Calculated properties

trigonal Al2BaH2 (space group P-3m1) was studied in PBEsol, where its intrinsic resistivity at 300 K equals 27 μΩ cm.
Ti3ZnN (space group Cmcm) was studied in r2SCAN, where its intrinsic resistivity at 300 K equals 44 μΩ cm.
orthorhombic Ca2Cu2Mg (space group Immm) was studied in PBEsol, where its intrinsic resistivity at 300 K equals 11 μΩ cm.
orthorhombic AlCuGaIr (space group Cmme) was studied in PBEsol, where its intrinsic resistivity at 300 K equals 21 μΩ cm.
rhombohedral Rh4Tc (space group R-3m) was studied in PBEsol, where its intrinsic resistivity at 300 K equals 9 μΩ cm.
Within r2SCAN, tetragonal LaPRu2Si (space group I4mm) is found to have an intrinsic resistivity at 300 K of 26 μΩ cm.
Within r2SCAN, hexagonal Be4CuSc (space group P-6m2) is found to have an intrinsic resistivity at 300 K of 14 μΩ cm.
trigonal I2PY2 (space group P-3m1) was studied in PBEsol, where its intrinsic resistivity at 300 K equals 29 μΩ cm.
Within r2SCAN, PdTl (space group P6/mmm) is found to have an intrinsic resistivity at 300 K of 18 μΩ cm.
Within PBEsol, trigonal Al2CaSi2 (space group P-3m1) is found to have an intrinsic resistivity at 300 K of 37 μΩ cm.
Within r2SCAN, tetragonal Al4CaW2 (space group I4/mmm) is found to have an intrinsic resistivity at 300 K of 19 μΩ cm.
orthorhombic GaYb (space group Cmcm) was studied in r2SCAN, where its intrinsic resistivity at 300 K equals 40 μΩ cm.
hexagonal YTe (yttrium monotelluride) (space group P63/mmc) was studied in PBEsol, where its intrinsic resistivity at 300 K equals 46 μΩ cm.
tetragonal CdMgRh (space group I4mm) was studied in PBEsol, where its intrinsic resistivity at 300 K equals 9 μΩ cm.
Within PBEsol, NaCl-type thorium monosulfide is found to have an intrinsic resistivity at 300 K of 7 μΩ cm. In experiments on ThS (Fm-3m), the resistivity is 20 μΩ cm (polycrystal, 295 K, approximate value).
CaPd3Tl2 (space group P6mm) was studied in r2SCAN, where its intrinsic resistivity at 300 K equals 9 μΩ cm.